Relaxed structures from a DFT study of interstitial W in MgAl2O4 (Fd-3m)

They can include metastable forms and reference structures, such as a clean host or a free molecule. Learned potentials proposed many of the starting structures, and made any amorphous part.

A periodic cell (Al52Mg26O104W, charge -2), relaxed in r2SCAN with forces of up to 0.14 eV/Å left:
183
Lattice="12.1271 4.0424 0 4.0424 0 12.1271 0 -12.1271 4.0424" pbc="T T T"
Mg 9.083 1.116 1.108
O 9.973 -2.111 1.916
O 4.201 0.122 1.89
O 2.008 -2.052 2.014
Al 6.089 0.005 2.003
Al 2.106 -3.957 2.13
Al 8.084 -2.024 2.053
O 7.973 -0.089 2.141
O 12.364 0.185 2.051
Al 12.195 2.108 2.099
O 3.979 -4.123 2.216
O 6.16 -1.888 2.184
O 10.244 2.218 2.206
Mg 11.119 -0.98 2.994
Mg 7.035 -5.06 3.085
Mg 3.108 -0.932 3.093
O 12.033 -5.947 3.931
O 6.172 -0.073 3.941
O 6.196 -8.163 3.958
Al 8.102 -8.066 4.039
Al 10.119 -6.061 4.039
O 3.94 -5.941 3.967
O 10.23 -4.152 3.955
O 2.17 -4.127 4.011
Al 12.139 -4.036 4.036
O 7.966 -1.875 3.956
Al 8.07 0.037 4.029
O 12.036 2.196 3.992
O 4.204 -10.203 4.131
O 1.922 -7.969 4.135
Al 2.026 -6.041 4.065
Al 4.061 -4.031 4.12
O 12.233 -2.125 4.143
Al 6.066 -1.987 4.075
O 9.977 0.142 4.114
Al 10.12 2.07 4.066
O 10.019 -7.964 4.173
O 8.206 -6.162 4.159
O 5.959 -3.907 4.206
O 4.173 -2.104 4.201
O 1.915 0.168 4.156
O 8.204 1.946 4.153
Mg 1.024 -11.127 5.031
Mg 9.074 -3.036 5.025
Mg 5.071 -7.048 5.074
Mg 13.158 1.039 5.106
Mg 5.086 1.06 5.079
O 5.998 -10.215 5.93
O 1.912 -6.181 5.94
O 9.982 -6.162 5.945
O 12.253 -3.957 5.941
O 8.174 0.135 5.924
O 9.984 1.937 5.949
Al 4.08 -10.113 6.027
Al 2.065 -8.101 6.012
O 8.213 -7.963 5.952
O 4.151 -3.913 6.017
O 5.962 -2.1 5.991
Al 12.118 -2.025 6.045
Al 10.051 -0.028 5.989
O 2.174 -10.035 6.116
O 3.984 -8.232 6.117
Al 10.119 -8.049 6.091
Al 8.082 -6.044 6.057
Al 6.062 -4.019 6.097
Al 4.042 -1.986 6.09
O 10.184 -1.932 6.133
O 2.145 -1.8 6.134
O 11.919 -0.098 6.083
O 12.029 -8.097 6.243
O 6.206 -5.925 6.159
O 7.985 -4.133 6.179
O 3.959 -0.057 6.179
Mg 7.101 -9.094 7.048
Mg 11.068 -5.046 7.025
Mg 7.093 -0.969 7.083
Mg 2.979 -5.06 7.195
O 2.21 -8.277 7.845
O 13.803 0.279 7.846
O 3.984 -10.029 7.93
O 11.954 -2.031 7.904
O 10.136 -0.098 7.861
Al 11.979 0.259 7.924
Al 2.074 -10.112 8.043
Al 4.115 -8.111 8.04
O 10.221 -8.125 8.019
O 7.981 -5.928 7.965
O 6.186 -4.13 7.979
O 3.919 -1.868 7.978
Al 12.127 -8.013 8.111
O 4.248 -6.251 8.071
Al 6.079 -6.06 8.087
Al 8.083 -4.028 8.09
Al 10.099 -2.022 8.07
Al 4.041 0.065 8.084
O 12.185 2.126 8.133
Al 14.116 2.083 8.053
O 6.049 -7.977 8.167
O 12.244 -6.051 8.212
O 9.985 -3.952 8.211
O 8.195 -2.123 8.187
O 5.959 0.151 8.19
Mg 12.885 -3.586 8.851
Mg 9.051 -7.044 9.102
Mg 5.146 -2.915 9.072
Mg 9.159 1.043 9.092
W 13.528 -1.294 9.483
O 11.902 0.274 9.746
O 4.291 -8.054 9.92
O 12.234 -7.908 9.99
Al 3.868 -6.098 10.029
O 5.94 -6.144 9.977
O 14.029 -6.124 9.986
O 8.164 -3.914 10.006
O 9.985 -2.129 9.991
O 4.177 0.149 9.993
O 14.039 2.036 9.983
Al 2.045 -12.052 10.112
Al 8.09 -10.079 10.12
Al 6.095 -8.048 10.093
Al 8.115 -1.978 10.11
Al 6.105 0.053 10.103
Al 12.109 2.077 10.063
O 6.219 -9.979 10.229
O 7.987 -8.17 10.243
Al 12.086 -6.062 10.166
Al 10.044 -4.047 10.155
O 14.233 -3.045 10.193
O 6.249 -1.822 10.226
O 8.029 -0.061 10.196
O 10.188 2.222 10.222
O 10.15 -5.982 10.259
O 11.879 -4.228 10.305
O 4.269 -3.697 10.52
Al 14.616 0.343 10.565
Mg 2.944 -8.885 11.034
Mg 11.036 -8.965 11.065
Mg 7.011 -5.014 11.13
Mg 11.255 -1.023 11.056
Mg 15.24 3.067 11.17
Al 14.063 -2.063 11.948
O 7.985 -9.971 12.037
O 6.176 -8.161 12.029
O 14.273 -8.129 12.007
O 3.908 -5.919 11.999
O 8.024 -1.865 12.025
O 6.259 -0.032 12.007
O 12.035 2.149 11.996
Al 6.052 -10.06 12.12
O 11.96 -5.98 12.071
O 10.143 -4.173 12.073
Al 8.157 0.03 12.099
Al 10.14 2.035 12.111
O 4.134 -10.144 12.213
Al 8.061 -8.057 12.161
Al 10.048 -6.049 12.16
Al 12.071 -4.068 12.213
Al 6.136 -1.936 12.182
O 10.058 0.115 12.21
O 9.95 -7.936 12.268
O 8.143 -6.141 12.271
Al 4.217 -3.978 12.309
O 12.116 -2.207 12.345
O 14.559 0.338 12.344
O 13.955 -4.012 12.382
O 6.081 -3.859 12.384
O 4.31 -1.903 12.397
Mg 5.04 -7.032 13.14
Mg 13.152 -7.047 13.155
Mg 9.096 -2.995 13.178
O 5.959 -10.176 14.028
Al 4.039 -10.069 14.127
O 8.174 -7.94 14.068
O 9.965 -6.154 14.074
O 12.2 -3.943 14.148
Al 10.092 -8.043 14.177
Al 8.066 -6.036 14.183
Al 14.127 -4.017 14.187
O 3.935 -8.17 14.271
O 12.011 -8.141 14.275
O 14.27 -5.955 14.295
O 6.174 -5.91 14.296
Mg 7.092 -9.096 15.165

A periodic cell (Al52Mg26O104W, charge +6), relaxed in r2SCAN:
183
Lattice="12.1271 4.0424 0 4.0424 0 12.1271 0 -12.1271 4.0424" pbc="T T T"
Mg 9.083 1.045 1.015
O 10.023 -2.176 1.883
O 1.91 -2.111 1.9
O 4.131 0.115 1.911
O 12.236 0.117 1.895
Al 2.013 -4.04 2.011
Al 6.084 -0.008 2.026
Al 12.14 1.998 1.985
O 3.911 -4.156 2.145
Al 8.096 -2.004 2.058
O 6.196 -1.917 2.145
O 8.004 -0.114 2.14
O 10.249 2.166 2.117
Mg 3.032 -1.02 3.037
Mg 11.099 -0.994 2.98
Mg 7.043 -5.041 3.06
O 6.146 -8.193 3.934
O 3.902 -5.973 3.941
O 2.093 -4.172 3.931
O 10.255 -4.158 3.932
Al 12.122 -4.039 3.888
O 6.186 -0.111 3.932
O 12.038 2.126 3.893
Al 8.046 -8.079 4.044
Al 10.02 -6.08 4.012
Al 2.032 -6.049 3.992
Al 4.019 -4.039 4.048
O 7.998 -1.917 3.953
Al 8.092 -0.006 4.048
Al 10.1 2.018 4.024
O 9.972 -7.971 4.143
O 8.159 -6.165 4.149
O 12.04 -5.945 4.087
O 12.196 -2.177 4.13
Al 6.058 -2.024 4.052
O 4.13 -10.221 4.163
O 1.854 -7.992 4.158
O 5.924 -3.931 4.159
O 4.131 -2.126 4.156
O 10.029 0.109 4.157
O 8.215 1.907 4.15
Mg 1.232 -11.26 4.893
Mg 5.063 -7.058 5.044
Mg 5.079 1.016 5.032
Mg 13.163 1.034 5.041
Mg 9.106 -3.054 5.073
O 1.833 -6.201 5.949
O 9.932 -6.186 5.929
Al 12.115 -1.858 5.908
O 10.023 1.933 5.937
O 5.946 -10.216 5.964
Al 4.086 -10.132 6.037
Al 2.108 -8.052 5.974
Al 10.021 -8.107 6.043
O 8.158 -7.976 5.959
Al 6.008 -4.047 6.048
O 4.104 -3.936 5.952
O 5.923 -2.137 5.954
Al 4.028 -2.018 6.049
O 8.224 0.117 5.968
Al 10.1 0.066 6.04
Al 8.061 -6.057 6.066
Al 2.042 -0.008 6.074
O 1.995 -9.947 6.185
O 3.901 -8.187 6.204
O 12.044 -8.009 6.183
O 6.155 -5.956 6.187
Mg 11.761 -5.971 6.183
O 7.951 -4.144 6.19
O 12.169 -3.993 6.161
O 2.107 -1.867 6.165
O 10.263 -1.899 6.217
O 3.916 -0.056 6.159
O 12.038 -0.081 6.209
Mg 7.052 -1.012 7.026
Mg 7.083 -9.114 7.081
Mg 2.997 -5.056 7.09
O 3.888 -9.951 7.961
O 10.245 -8.179 7.967
O 1.885 -8.14 8.009
O 7.951 -5.931 7.988
O 6.097 -4.162 7.974
Al 7.924 -4.062 8.05
O 12.059 -2.065 8.003
O 3.91 -1.884 7.955
O 10.265 -0.073 7.981
Al 2.073 -10.154 8.072
Al 12.113 -8.195 8.084
Al 4.154 -8.075 8.073
Al 6.042 -6.067 8.078
O 12.191 -5.918 8.138
O 10.163 -3.981 8.138
W 11.987 -3.895 8.069
O 8.184 -2.184 8.148
Al 9.943 -1.839 8.072
Al 4.08 -0.028 8.098
Al 12.149 0.166 8.103
Al 14.149 2.068 8.089
O 1.863 -11.965 8.19
O 5.962 -7.994 8.223
O 4.123 -6.208 8.19
O 5.993 0.085 8.195
O 14.01 0.141 8.176
O 12.236 1.994 8.189
Mg 9.108 -7.044 9.07
Mg 5.013 -3 9.079
Mg 9.103 1.061 9.103
O 12.228 -7.921 9.948
O 8.183 -3.962 9.93
O 10.007 -2.181 9.921
O 3.963 -7.997 9.974
O 5.91 -6.204 9.996
O 13.992 -6.024 9.959
O 12.077 -4.082 9.983
Mg 14.05 -3.669 9.971
O 4.188 0.076 10.038
O 12.214 0.132 9.967
O 14.022 1.934 9.982
Al 8.094 -10.085 10.096
Al 6.105 -8.088 10.125
Al 4.055 -5.976 10.112
Al 8.057 -2.029 10.101
Al 6.115 -0.043 10.069
Al 14.13 0.032 10.1
Al 12.12 2.065 10.125
O 6.168 -9.982 10.214
O 7.996 -8.171 10.206
Al 12.099 -6.128 10.181
O 10.249 -5.877 10.204
O 3.925 -4.112 10.212
Al 9.958 -4.032 10.238
O 6.203 -1.954 10.179
O 14.262 -1.84 10.233
O 8.041 -0.154 10.167
O 10.213 2.156 10.217
Mg 11.098 -9.059 11.109
Mg 7.032 -5.066 11.104
Mg 11.133 -1.018 11.101
Mg 15.139 3.021 11.124
Mg 3.169 -9.304 11.253
O 6.292 -0.207 11.935
O 7.998 -9.975 12.003
O 6.167 -8.201 12.003
O 14.26 -8.123 11.998
O 3.927 -5.931 12.012
O 12.038 -5.884 11.998
O 10.263 -4.109 12.021
O 8.032 -1.971 11.98
O 14.252 -0.064 12.027
O 12.005 2.147 12.02
Al 6.123 -10.126 12.146
Al 8.096 -8.063 12.114
Al 4.04 -4.012 12.119
O 14.024 -3.951 12.067
Al 6.097 -2.068 12.101
Al 14.155 -1.931 12.148
Al 8.152 -0.042 12.095
O 10.013 -7.929 12.223
O 8.204 -6.136 12.214
Al 10.088 -6.061 12.165
O 5.952 -3.936 12.23
O 12.242 -2.154 12.244
O 4.174 -2.098 12.237
O 10.015 0.105 12.24
O 4.249 -10.295 12.315
Al 12.119 -4.017 12.276
Mg 5.062 -7.059 13.098
Mg 13.126 -7.069 13.168
Mg 9.089 -3.028 13.196
O 8.195 -7.948 14.013
O 9.992 -6.141 14.032
O 5.992 -10.25 14.087
Al 8.076 -6.051 14.141
O 12.283 -3.957 14.079
Al 4.091 -10.175 14.169
O 3.951 -8.243 14.203
Al 10.099 -8.068 14.155
Al 14.17 -4.055 14.153
O 11.998 -8.164 14.268
O 6.156 -5.963 14.252
O 14.302 -5.96 14.262
Mg 7.109 -9.077 15.135
Al 10.111 -10.1 16.164

A periodic cell (Al52Mg26O104W, charge -3, atomic moments summing to 0.9 μB), relaxed in r2SCAN with forces of up to 0.11 eV/Å left:
183
Lattice="12.1271 4.0424 0 4.0424 0 12.1271 0 -12.1271 4.0424" pbc="T T T"
Mg 9.14 1.029 0.948
O 1.928 -2.13 1.923
O 10.025 -2.119 1.876
O 12.247 0.113 1.899
Al 2.021 -4.049 1.995
Al 8.132 -1.968 1.966
O 4.143 0.095 1.966
Al 12.145 2.027 2.003
O 3.923 -4.192 2.062
O 6.229 -1.891 2.097
Al 6.077 0.018 2.05
O 8.007 -0.047 2.078
O 10.248 2.112 2.114
Mg 7.151 -5.114 2.955
Mg 11.109 -1.003 3.016
Mg 3.015 -1.012 3.141
O 8.105 -1.843 3.799
O 3.928 -6 3.859
O 2.17 -4.147 3.885
Al 4.137 -4.115 3.93
O 6.227 -0.081 3.903
O 12.053 2.156 3.922
O 6.12 -8.208 3.958
Al 10.109 -6.06 4.038
Al 2.02 -6.021 4.031
O 12.024 -5.816 4.038
O 6.006 -4.068 4.005
O 10.157 -4.108 3.972
O 4.299 -2.223 4.045
Al 6.192 -2.052 3.995
Al 8.115 0.042 3.993
Al 10.146 2.037 4.038
Al 6.022 -10.108 4.085
Al 8.072 -8.114 4.056
O 9.997 -8 4.141
O 8.207 -6.223 4.138
Al 12.067 -3.931 4.12
O 10.044 0.151 4.144
O 8.236 1.936 4.144
O 4.138 -10.228 4.206
O 1.905 -7.906 4.165
O 12.237 -2.045 4.191
Mg 5.057 -7.035 5.04
Mg 13.172 1.006 5.02
Mg 1.005 -11.079 5.061
Mg 8.972 -2.974 5.094
Mg 4.927 0.962 5.196
O 6.586 -2.468 5.717
O 4.27 -4.081 5.79
O 2.314 -1.842 5.829
O 8.217 -8.033 5.95
O 10.034 -6.238 5.93
O 1.951 -6.072 5.938
Al 4.078 -2.252 5.918
O 8.241 0.142 5.916
O 5.935 -10.214 5.974
Al 10.14 -8.122 6.022
Al 2.056 -8.001 6.034
Al 6.212 -4.176 5.964
O 12.24 -3.841 5.982
O 10.037 1.947 5.954
Al 4.03 -10.1 6.105
O 3.972 -8.176 6.13
O 12.041 -8.209 6.142
Al 8.154 -6.156 6.081
Al 12.156 -1.958 6.107
O 5.024 -0.736 6.122
Al 10.128 0.032 6.065
Al 8.099 2.026 6.055
Al 14.063 3.98 6.147
O 2.121 -9.932 6.158
O 6.256 -6.038 6.152
O 8.152 -4.336 6.183
O 10.217 -1.878 6.172
O 12.039 -0.057 6.197
Mg 7.055 -1.027 6.887
Mg 11.045 -4.984 7.003
Mg 7.073 -9.121 7.08
Mg 3.085 -4.935 7.119
O 4.327 -2.492 7.74
O 2.188 -8.039 7.841
Al 4.634 -0.765 7.824
O 10.232 -8.212 7.935
O 6.292 -4.261 7.92
O 3.926 -9.949 7.967
Al 12.132 -8.019 8.044
O 8.033 -6.039 7.987
O 12.023 -1.9 8
O 10.216 -0.089 7.97
Al 1.972 -9.981 8.071
Al 4.06 -8.055 8.055
Al 6.13 -6.107 8.077
O 12.106 -6.146 8.08
Al 8.124 -4.071 8.052
Al 10.091 -1.987 8.084
Al 12.157 0.026 8.117
O 1.894 -11.878 8.207
O 5.979 -7.985 8.193
O 4.213 -6.139 8.171
O 9.982 -3.895 8.21
O 8.164 -2.114 8.159
O 14.025 0.163 8.239
O 6.172 0.11 8.325
O 12.194 1.925 8.285
Al 14.095 2.407 8.441
Mg 9.152 -7.114 9.092
Mg 13.154 -3.156 9.128
Mg 9.058 0.986 9.094
Mg 5.233 -3.264 9.176
O 13.718 -5.457 9.757
O 12.2 -7.873 9.944
O 4.179 -7.954 9.971
O 5.985 -6.166 9.988
Al 12.038 -5.921 10.037
O 8.128 -3.902 9.979
O 9.907 -2.073 9.992
O 12.172 0.059 10.02
Al 6.075 -8.096 10.105
Al 4.058 -6.084 10.093
Al 10.013 -3.97 10.137
Al 8.034 -1.974 10.075
Al 14.124 -0.044 10.105
O 6.19 -9.996 10.242
O 8.005 -8.203 10.191
O 10.146 -5.896 10.205
O 3.937 -4.188 10.234
O 6.13 -1.871 10.224
O 14.269 -1.942 10.197
Al 6.093 0.102 10.2
O 13.924 1.779 10.234
Al 12.047 1.959 10.18
O 11.821 -3.974 10.254
O 7.984 -0.091 10.289
O 10.145 2.099 10.255
O 3.311 -11.071 10.43
Mg 3.002 -9.159 11.01
Mg 15.142 3.096 10.978
Mg 11.177 -9.06 11.13
Mg 7.085 -5.063 11.132
Mg 11.066 -1.036 11.133
O 8.012 -9.976 12.006
O 6.257 -8.137 11.997
O 3.961 -5.975 12.003
O 11.909 -5.852 11.99
O 10.115 -4.108 12.045
O 7.947 -1.917 12.022
O 14.276 -0.171 12.031
Al 8.118 -8.089 12.096
Al 10.067 -6.017 12.115
Al 4.035 -4.048 12.117
Al 12.096 -3.992 12.11
Al 14.178 -2.054 12.105
Al 6.047 -1.999 12.135
O 6.2 -0.096 12.087
O 11.947 2.113 12.066
Al 6.09 -10.065 12.168
O 10.011 -7.963 12.227
O 8.197 -6.183 12.222
O 5.948 -3.922 12.215
O 14.037 -3.92 12.223
O 4.144 -2.119 12.214
O 12.245 -2.101 12.227
Al 8.085 -0.014 12.186
O 9.975 0.102 12.273
W 2.99 -11.475 12.466
O 4.287 -9.778 12.462
Mg 5.042 -7.131 13.109
Mg 12.843 -7.047 13.171
Mg 9.07 -2.98 13.179
O 8.197 -7.975 14.018
O 9.996 -6.195 14.019
O 12.246 -3.909 14.009
O 6.096 -10.119 14.116
Al 8.069 -6.087 14.107
Al 14.146 -4.019 14.145
Al 10.064 -8.108 14.167
O 6.153 -5.96 14.224
O 4.25 -11.747 14.346
Al 4.203 -9.91 14.306
O 11.905 -8.235 14.329
O 14.266 -5.906 14.287
O 3.929 -8.059 14.387
Mg 7.148 -9.015 15.253

A periodic cell (Al52Mg26O104W, charge -1, atomic moments summing to 0.8 μB), relaxed in r2SCAN with forces of up to 0.26 eV/Å left:
183
Lattice="12.1271 4.0424 0 4.0424 0 12.1271 0 -12.1271 4.0424" pbc="T T T"
W 7.429 1.432 0.607
Mg 9.682 0.707 1.328
O 1.864 -2.141 1.918
O 10.016 -2.108 1.9
O 12.123 0.127 1.902
Al 1.975 -4.027 2.02
Al 8.082 -2.04 2.032
O 3.978 0.068 1.952
O 3.887 -4.109 2.117
Al 12.139 2.082 2.062
O 6.155 -1.99 2.219
O 8.031 -0.165 2.188
Al 5.841 -0.145 2.166
O 5.837 1.7 2.19
O 10.293 2.22 2.258
Mg 7.059 -5.066 3.034
Mg 2.93 -1.051 3.101
Mg 11.14 -1.064 3.095
O 5.922 -7.887 3.696
O 3.881 -5.902 3.906
O 12.031 -5.91 3.927
O 2.083 -4.126 3.924
O 10.225 -4.117 3.925
Al 2.008 -6.043 4.037
Al 4.013 -4.024 4.034
Al 12.136 -4.039 4.04
O 7.991 -1.938 3.961
O 6.153 -0.202 4.011
O 12.053 2.173 3.993
O 4.05 -10.202 4.135
Al 8.107 -8.142 4.122
O 1.914 -7.952 4.142
Al 10.102 -6.012 4.071
Al 6.085 -2.084 4.097
Al 8.076 -0.008 4.062
O 10.009 0.126 4.141
Al 10.12 2.074 4.099
O 10.073 -7.821 4.232
O 8.186 -6.153 4.175
O 5.935 -3.962 4.174
O 4.136 -2.136 4.165
O 12.248 -2.141 4.172
O 1.893 0.144 4.191
O 8.199 1.91 4.172
Mg 0.994 -11.095 5.044
Mg 5.033 1.017 5.026
Mg 4.987 -6.978 5.069
Mg 9.1 -3.047 5.075
Mg 13.13 1.018 5.085
O 1.921 -6.174 5.942
O 4.13 -3.933 5.946
O 10.009 -6.066 5.996
O 12.242 -3.924 5.951
O 5.938 -2.153 5.976
O 8.194 0.106 5.958
O 9.99 1.915 5.977
Al 4.009 -10.138 6.095
Al 2.022 -8.084 6.054
Al 10.133 -8 6.112
O 8.251 -7.862 6.056
Al 8.098 -6.016 6.081
Al 6.039 -4.048 6.087
Al 4.027 -2.007 6.063
Al 12.126 -2.029 6.069
Al 10.102 0.001 6.059
O 2.106 -9.978 6.177
O 3.945 -8.213 6.155
O 12.05 -8.141 6.226
O 6.168 -5.937 6.186
O 7.952 -4.12 6.191
O 2.12 -1.885 6.16
O 10.21 -1.904 6.161
O 3.921 -0.092 6.173
O 12.004 -0.119 6.154
Mg 7.101 -9.138 6.983
Mg 3.045 -5.074 7.06
Mg 11.133 -4.999 7.115
Mg 7.044 -1.002 7.067
O 3.928 -1.898 7.938
O 12.005 -1.923 7.945
O 3.877 -9.988 8.001
O 2.127 -8.168 7.957
O 10.24 -8.139 8.038
O 7.967 -5.899 7.999
O 6.152 -4.137 7.986
O 10.206 -0.106 7.956
Al 14.133 2.012 8.05
Al 2.002 -10.076 8.099
Al 4.05 -8.095 8.063
Al 12.127 -8.048 8.133
Al 6.073 -6.07 8.075
Al 8.065 -4.006 8.095
Al 10.096 -1.99 8.087
Al 4.01 -0.003 8.102
Al 12.133 -0.004 8.053
O 14.04 0.084 8.11
O 5.967 -7.992 8.156
O 4.167 -6.193 8.164
O 12.236 -6.134 8.221
O 9.983 -3.879 8.197
O 8.179 -2.092 8.196
O 5.93 0.109 8.2
O 12.22 1.9 8.187
Mg 9.019 0.99 9.013
Mg 9.076 -7.033 9.102
Mg 5.021 -3 9.075
Mg 13.129 -3.015 9.075
O 12.285 0.021 9.897
O 14.103 1.848 9.86
O 4.158 -7.989 9.964
O 12.222 -7.937 10.035
O 5.957 -6.189 9.967
O 14.023 -6.14 10.013
O 8.182 -3.887 9.99
O 9.993 -2.069 10.001
Al 14.171 -0.028 10.038
O 4.089 0.088 10.02
Al 8.062 -10.098 10.091
Al 6.055 -8.1 10.061
Al 14.136 -8.05 10.127
Al 4.057 -6.087 10.075
Al 12.119 -6.027 10.121
Al 10.107 -3.969 10.094
Al 8.07 -1.994 10.112
Al 6.009 0.002 10.115
O 6.15 -10.006 10.191
O 7.954 -8.185 10.188
O 10.203 -5.876 10.181
O 3.967 -4.185 10.17
O 12.019 -4.115 10.213
O 14.294 -1.951 10.169
O 6.145 -1.899 10.203
O 7.959 -0.096 10.236
Al 12.126 1.956 10.168
Mg 3.04 -9.085 11.108
Mg 11.098 -9.078 11.148
Mg 7.026 -5.005 11.066
Mg 11.139 -0.92 11.164
Mg 14.951 2.958 11.203
O 14.339 -0.219 11.939
O 7.922 -9.981 11.975
O 6.134 -8.199 11.973
O 14.236 -8.182 12.014
O 3.971 -5.995 11.978
O 11.998 -5.917 12.02
O 10.206 -4.083 11.988
O 7.894 -1.936 12.014
O 6.132 -0.111 12.012
O 13.111 2.131 12.039
Al 6.029 -10.107 12.104
Al 8.037 -8.043 12.078
O 9.961 -7.847 12.129
Al 10.054 -5.964 12.055
Al 4.06 -4.072 12.073
Al 12.122 -4.019 12.125
Al 14.17 -2.06 12.083
Al 6.008 -2.012 12.112
O 4.127 -10.219 12.239
O 8.138 -6.104 12.178
O 5.914 -3.93 12.24
O 14.047 -3.935 12.236
O 4.116 -2.134 12.248
O 12.251 -2.138 12.241
Al 8.043 -0.03 12.158
O 9.876 -0.168 12.445
Mg 5.058 -7.084 13.122
Mg 9.074 -2.997 13.122
Mg 13.123 -7.066 13.15
O 8.089 -7.876 13.944
O 9.957 -6.049 13.931
O 5.92 -10.218 14.021
O 9.975 -9.759 13.951
Al 10.106 -7.911 13.986
O 12.243 -3.929 14.048
Al 8.034 -6.005 14.101
Al 14.154 -4.036 14.143
Al 4.01 -10.125 14.154
O 6.113 -5.913 14.248
O 3.935 -8.185 14.253
O 12.018 -8.217 14.296
O 14.244 -5.93 14.264
Mg 7.002 -9.041 15.086
Al 9.747 -9.667 15.735

A periodic cell (Al52Mg26O104W, charge +1, atomic moments summing to 0.9 μB), relaxed in r2SCAN with forces of up to 0.15 eV/Å left:
183
Lattice="12.1271 4.0424 0 4.0424 0 12.1271 0 -12.1271 4.0424" pbc="T T T"
W 7.66 1.282 0.73
Mg 9.875 0.27 1.731
O 1.853 -2.177 1.92
O 9.99 -1.997 1.908
O 12.075 0.09 1.912
Al 1.993 -4.065 2.025
Al 8.033 -2.085 2.034
O 4.005 0.05 1.95
Al 12.114 2.059 2.021
O 3.899 -4.155 2.127
O 5.899 1.704 2.12
O 10.212 2.148 2.142
O 6.128 -2.017 2.209
Al 5.83 -0.172 2.173
O 7.903 -0.192 2.199
Mg 7.064 -5.035 3.009
Mg 2.938 -1.079 3.09
Mg 11.237 -1.17 3.181
O 6.165 -8.076 3.84
O 3.933 -5.957 3.917
O 12.052 -5.921 3.921
O 2.099 -4.171 3.926
O 10.254 -4.099 3.92
O 12.009 2.143 3.939
Al 8.154 -7.956 3.988
Al 4.029 -4.055 4.044
O 7.971 -1.95 3.95
O 6.124 -0.209 4.016
O 9.981 0.091 4.018
Al 10.091 2.057 4.045
Al 2.061 -6.088 4.065
O 8.218 -6.096 4.133
Al 10.143 -5.995 4.053
Al 12.176 -4.065 4.057
Al 6.063 -2.103 4.101
Al 8.025 -0.034 4.097
O 4.078 -10.235 4.154
O 1.952 -7.993 4.167
O 10.078 -7.833 4.159
O 5.942 -3.977 4.175
O 4.138 -2.163 4.158
O 12.322 -2.199 4.22
O 1.889 0.119 4.165
O 8.182 1.879 4.17
Mg 1.002 -11.112 5.052
Mg 5.05 -7.036 5.069
Mg 9.097 -3.053 5.072
Mg 5.044 1.015 5.064
Mg 13.132 1.015 5.052
O 8.208 -7.895 5.921
O 4.142 -3.949 5.949
O 10.004 1.877 5.925
Al 10.106 -8.04 6.049
O 1.957 -6.204 5.971
O 10.005 -6.107 5.966
O 12.267 -3.957 5.974
O 5.949 -2.166 5.975
Al 10.117 -0.022 6.046
O 8.214 0.078 5.951
Al 4.014 -10.158 6.121
Al 2.049 -8.107 6.073
Al 8.101 -6.022 6.071
Al 6.049 -4.063 6.09
Al 12.161 -2.058 6.095
Al 4.043 -2.023 6.053
O 2.136 -1.902 6.136
O 10.232 -1.917 6.148
O 12.014 -0.136 6.128
Al 8.083 2.015 6.058
O 2.129 -10.005 6.184
O 3.981 -8.246 6.162
O 12.014 -8.179 6.184
O 6.183 -5.953 6.183
O 7.964 -4.135 6.191
O 3.93 -0.109 6.164
Mg 7.119 -9.125 7.008
Mg 3.057 -5.074 7.079
Mg 11.122 -5.029 7.102
Mg 7.061 -1.024 7.076
O 3.948 -1.912 7.932
O 10.225 -0.11 7.942
O 3.909 -10.012 8.002
O 2.155 -8.197 7.969
O 10.201 -8.177 7.972
O 7.981 -5.934 7.983
O 6.168 -4.159 7.99
O 12.019 -1.915 7.962
Al 12.14 -0.001 8.038
Al 14.177 2.009 8.014
Al 2.01 -10.101 8.098
Al 4.07 -8.106 8.08
Al 12.115 -8.067 8.095
Al 6.083 -6.08 8.086
Al 8.078 -4.028 8.096
Al 10.107 -2.008 8.086
Al 4.037 -0.006 8.08
O 14.037 0.092 8.128
O 12.246 1.924 8.113
O 5.985 -8.002 8.176
O 4.175 -6.2 8.181
O 12.234 -6.159 8.201
O 9.994 -3.902 8.199
O 8.196 -2.112 8.202
O 5.955 0.104 8.197
Mg 9.089 -7.053 9.095
Mg 5.041 -3.018 9.077
Mg 13.146 -3.035 9.069
Mg 9.085 0.98 9.052
O 14.114 1.897 9.85
O 12.245 0.138 9.91
O 4.169 -7.988 9.985
O 12.223 -7.955 9.994
O 5.965 -6.19 9.989
O 14.031 -6.16 10.004
O 8.197 -3.913 10.002
O 10.005 -2.093 10.004
O 4.127 0.096 9.998
Al 12.191 2.071 9.972
Al 6.077 -8.101 10.086
Al 14.145 -8.07 10.102
Al 4.053 -6.079 10.08
Al 12.123 -6.045 10.1
Al 10.114 -4.003 10.099
Al 8.085 -2.015 10.111
Al 6.038 -0.012 10.11
Al 14.15 0.008 10.053
O 10.204 2.215 10.09
O 6.182 -10.013 10.213
O 7.986 -8.205 10.202
O 10.212 -5.917 10.194
O 3.938 -4.167 10.182
O 12.026 -4.131 10.205
O 6.165 -1.914 10.209
O 14.259 -1.913 10.18
O 7.988 -0.102 10.252
Mg 3.041 -9.088 11.109
Mg 11.098 -9.082 11.079
Mg 7.055 -5.036 11.097
Mg 11.159 -0.953 11.133
Mg 15.062 3.005 11.134
O 12.672 2.383 11.759
O 7.981 -10.002 12.003
O 6.18 -8.207 12.005
O 14.263 -8.19 11.99
O 3.93 -5.965 11.986
O 12.015 -5.922 12.002
O 10.217 -4.126 12.004
O 7.919 -1.949 12.026
O 6.145 -0.127 12.019
O 14.259 -0.128 11.982
Al 6.061 -10.116 12.115
Al 8.077 -8.078 12.1
Al 10.088 -6.017 12.079
Al 4.036 -4.055 12.069
Al 12.131 -4.032 12.108
Al 6.022 -2.035 12.115
Al 14.144 -2.031 12.068
O 4.151 -10.216 12.231
O 9.984 -7.925 12.172
O 8.169 -6.158 12.218
O 14.06 -3.909 12.246
O 12.236 -2.15 12.246
O 4.126 -2.143 12.231
Al 8.041 -0.065 12.162
O 5.908 -3.957 12.252
O 9.935 -0.116 12.426
Mg 5.059 -7.075 13.097
Mg 13.181 -7.02 13.086
Mg 9.066 -3.052 13.122
O 5.943 -10.23 14.024
O 8.203 -7.965 14.017
Al 10.14 -7.978 14.034
O 9.979 -6.113 13.983
O 12.271 -3.93 14.041
Al 4.039 -10.114 14.138
Al 8.067 -6.05 14.124
Al 14.178 -4.027 14.141
O 12.007 -8.108 14.17
O 14.277 -5.915 14.249
O 3.951 -8.162 14.256
O 6.144 -5.962 14.261
Mg 7.021 -9.078 15.105
Al 9.797 -9.845 15.902
